Simulation summary

cubic SnF4 (I-43m, no. 217) was studied in HSE06+D3 (remark: doubtful: two programs disagree under rev-vdW-DF2), where its cell volume per atom equals 14.0 Å³ per atom. As measured, SnF4 (I4/mmm) has a volume of 13.01 Å³/atom (diffraction).